ordered Hf0.5Zr0.5O2 (Pmmn), strained +0.75% in shear between [010] and [100] / r²SCAN / computed energy gap 4.77 eV
Sn2V5Hf (P-4m2) / r2SCAN+SOC / computed energy gap 0.00 eV
Hg3CdSTe3 (Amm2) / HSE06 / computed energy gap 0.19 eV
PtBaO3 (P63mc) / GW (G0W0 from r2SCAN) / computed energy gap 3.84 eV
In5N2P2As (R3m), (0001) in-plane biaxial strain of +1.6% / HSE06 / computed energy gap 0.00 eV
ordered Ru5Si0.5Ge0.5 (C2/m) / HSE06 / computed energy gap 0.00 eV
BaNi3Li2 (P6/mmm), on the lattice of BaNi3Zn2 / HSE12s / computed energy gap 0.00 eV
alpha-V2O5 (Pmmn), uniaxially strained by +3% along [010] / evGW0@r2SCAN / computed energy gap 3.95 eV [measured: unstrained V2O5 (orthorhombic Pmmn): optical gap 2.11 eV (powder, 300 K, UV-vis diffuse reflectance)]
ordered Mg0.75Zn0.25O (Pm-3m), uniaxially strained by -4.5% along [111] / mTASK / computed energy gap 4.12 eV
Pt2NiRu (Fm-3m), lattice parameters set to RuNiAl2 values / LDA (VWN) / computed energy gap 0.00 eV
Al2GaN3 (I4/mmm) / GGA-PBEsol / computed energy gap 2.54 eV [measured: Al2GaN3 (alloy, P63mc): band gap 4.87 eV (film, optical transmittance and reflectance)]
InTi2B2 (Cmmm) / HSE06 / computed energy gap 0.00 eV
BiZnI (Cmcm), uniaxially strained by +1.6% along [001] / vdW-DF3-opt2 / computed energy gap 0.00 eV
Al2GaIn3N6 (P3m1), (0001) in-plane biaxial strain of +2.4% / HSE06 / computed energy gap 1.67 eV
GaIn3Te2Se2 (Cm) / MS0 / computed energy gap 0.60 eV
HfSeH2 (R3m), lattice parameters set to HfSH2 values / r²SCAN (remark: doubtful: two programs disagree under PBEsol) / computed energy gap 0.74 eV